DFT results

cubic rubidium zinc fluoride by DFT (PBEsol) => V/N 13.9 Å³ per atom; vs experimental value: RbZnF3 (P63/mmc): volume = 14.50 Å³/atom (diffraction)
Mg2SeTe (R3m, no. 160) by DFT (PBEsol) => V/N 29.6 Å³ per atom